low-cristobalite BeF2, neutral missing fluorine atom (v_{F}), 48-atom host supercell, Be-rich regime; r²SCAN; energy of formation: 2.1 eV
Sc2CoSnO6 (R3), neutral Sc-on-Co antisite, 40-atom cell; LDA; total spin moment ms of the cell: 8 μ_B; largest local magnetic moment (spin contribution): 2.363 μ_B
AgSbS2 (P4mm), (100) surface, 11.0 Å film; r²SCAN; ionization potential: 4.9 eV
In6TaVO8 (Pmm2, No. 25); r²SCAN0; calculated band-gap energy: 2.6 eV
Bi2GeO5 (Cmc2_1, No. 36); PBEsol; heat of formation: -1.5 eV/atom
LaNi2In (P6_3/mmc, No. 194); PBEsol; calculated band-gap energy: 0.0 eV
Au3In3BiSb2 (P3m1, No. 156); HSE06; calculated band-gap energy: 0.0 eV
Hf3Zr2SSe9 (P3m1, No. 156), bismuth on the selenium site (Bi_{Se}) (site 1 of 9), 1 in every 36 substituted; r²SCAN (remark: doubtful: the moment doesn't fit the electron count, so bands are partly filled on this k-mesh); total spin moment ms of the cell: 0.556 μ_B; largest local magnetic moment (spin contribution): 0.198 μ_B
Ti6GeSi2 (P-62m, No. 189); PET-OMat-S (machine-learned potential); volume per atom: 16 Å3/atom
W3MoSe6Te2 (Imm2, No. 44); TM; calculated largest Eg near the Fermi energy: 0.844 eV; calculated gap between the highest occupied and lowest unoccupied levels: 0.844 eV
BaIrRhB2 (I-4m2); SevenNet-l3i5 (machine-learned potential); G_VRH: 32.60 GPa; isotropic Young's modulus in the Voigt–Reuss–Hill (VRH) scheme: 87.37 GPa; C11: 211.8 GPa; C12: 89.79 GPa; C13: 36.12 GPa; C33: 122.2 GPa
D022 TaPd3 (I4/mmm), Mg substituting for Pd (site 1 of 2), 1 in 27; r²SCAN; lattice parameter a: 3.913 Å; unit cell dimension c: 7.970 Å; average of the 12 shortest interatomic distances from the doping site: 2.799 Å; relative change in volume per atom: 0.477 %
YRhPt (Imma, No. 74), neutral missing yttrium atom (v_{Y}), 36-atom supercell; HSE06; density of states within about 0.4 eV of the Fermi energy: 0.584 states/eV per atom
Cr4Ru, slab model of the (100) surface, approx. thickness: 10 Å, orientation: {210} (parent cubic basis), substitution: Ta for outermost Cr; PBEsol; work function: 4.1 eV
TaSn3SSe7 (P3m1); r²SCAN+D3(BJ)-ATM; density of states within about 0.4 eV of the Fermi energy: 0.196 states/eV per atom
SrMg2Zn2In2 (R-3m, No. 166); r²SCAN; volume per atom: 24 Å3/atom
ScMnGe (P31m, No. 157), neutral missing scandium atom (v_{Sc}), 27-atom simulation cell, with respect to the elemental phases; PET-OMat-S (machine-learned potential); energy of formation: 3.4 eV
HfSb2 (P4/nmm, No. 129), neutral missing antimony atom (v_{Sb}) (5-fold site), 24-atom host supercell, Sb-rich regime; HSE06 (remark: doubtful: it includes the strain energy of another functional's geometry); energy of formation: 2.6 eV
bcc V(111) surface, film 16.2 angstroms in thickness; PBEsol; surface energy: 3.0 J m-2; vs observed: V (bcc, Im-3m): mean surface energy = 2.5 J/m²
chalcopyrite MgSiP2 (I-42d, No. 122), molybdenum on the magnesium site (Mo_{Mg}), Mo doping level: 25%; PBEsol; calculated largest Eg near the Fermi energy: 0.394 eV; calculated gap between the highest occupied and lowest unoccupied levels: 0.000 eV; vs observed: undoped MgSiP2 (chalcopyrite, I-42d): band gap = 2.34 eV (UV-vis-NIR transmittance)
Sc6Pd2GaSn3 (I4mm, No. 107); HSE06; volume per atom: 21 Å3/atom
SrMg11Ni (P-1, No. 2), neutral missing magnesium atom (v_{Mg}) (next to 10 Mg), 26-atom simulation cell, with respect to the elemental phases; LDA (remark: doubtful: it includes the strain energy of another functional's geometry); energy of formation: 0.8 eV
HfZrNbN3 (P-6m2, No. 187), tungsten on the hafnium site (W_{Hf}), 1 in every 8 substituted; r²SCAN (remark: doubtful); substitution energy E_sub: 3.4 eV
NbWS2Te2 (Cm), sheet, 1 layer; rVV10; calculated band-gap energy: 0.0 eV
Ba3Zn4Si4 (Immm, No. 71); r²SCAN+D3(BJ); density of states within about 0.4 eV of the Fermi energy: 0.288 states/eV per atom
SiC, phosphorus on the silicon site (P_{Si}) in a sheet, P doping level: 4.17%; TASK; total spin moment ms of the cell: 1 μ_B; largest local magnetic moment (spin contribution): 0.257 μ_B
La2Au4ZnGa3 (C222), Y substituting for La, 1 in 6; r²SCAN; lattice parameter a: 6.294 Å; b-axis lattice constant: 6.310 Å; unit cell dimension c: 10.37 Å; average of the 16 shortest interatomic distances from the doping site: 3.380 Å; relative change in volume per atom: -1.018 %
TaCrAlC, slab model of the (10-10) surface, thickness t ≈ 8 Å (ordered-cell indices); HISS (remark: doubtful); work function: 4.3 eV
ilmenite NiTiO3 (R-3); r²SCAN0 (remark: not the ground state); calculated largest Eg near the Fermi energy: 5.361 eV; calculated gap between the highest occupied and lowest unoccupied levels: 5.361 eV; largest local magnetic moment (spin contribution): 1.759 μ_B; vs observed: ordered moment = 2.25 μB (powder, for Ni, neutron diffraction)
SnPt3Se8 (C2/m, No. 12); rVV10 (remark: doubtful: it relaxed to a cell whose proportions differ from the given one's by over 8%); density of states within about 0.4 eV of the Fermi energy: 0.240 states/eV per atom
MgHg2SeTe2 (Cm), (010) surface, 6.8 Å film; r²SCAN; ionization potential: 5.5 eV
YAgSe2(001) surface (P2_12_12_1, No. 19), film 6.8 angstroms in thickness; HSE03; ionization potential: 6.8 eV